Simulation summary

compound & symmetry & system & functional & remark & result & observed \\
\hline
Zn4S3Se & P3m1 & neutral Zn vacancy (site 4 of 4), 32-atom cell, from the pure elements & PET-OMat-S (machine-learned potential) & - & defect formation energy 3.8 eV & - \\
Cu$_{2}$Ru (001) surface & I4/mmm & 17.5 Å film & DFT-PBEsol & doubtful: it includes the strain energy of another functional's geometry & γ$_{surf}$ 1.9 J/m^2 & - \\
TiMoSe4 & Pmma & - & PBE+D3(BJ) & - & density of states within about 0.4 eV of the Fermi energy 0.603 states/eV per atom & - \\
BiInS3 & - & Ge substituting for In in a sheet, 1 in 7 & PET-OMat-S (machine-learned potential) & - & substitution energy E$_{sub}$ 1.2 eV & - \\
N$_{2}$OSi$_{2}$ (010) surface & Cmc2$_{1}$ & 11.1 Å film & PBEsol+D3 & - & γ$_{surf}$ 2.5 J/m^2 & - \\
beta-Cu2P2O7 & C2/m & (110) surface, 15.6 Å film & DFT-PBE & doubtful & density of states within about 0.2 eV of the Fermi energy 0.115 states/eV per atom; spin polarization ratio near the Fermi energy -13.87 % & - \\
BaLi2GeS4 & I-42m & (100) surface, 13.4 Å film & DFT-r2SCAN & - & ionization potential 6.4 eV & - \\
GaInO3 & R-3 & - & DFT-PBEsol & - & cell volume per atom 11 Å³ per atom & GaInO3 (P63/mmc): volume = 11.42 Å³/atom (diffraction) \\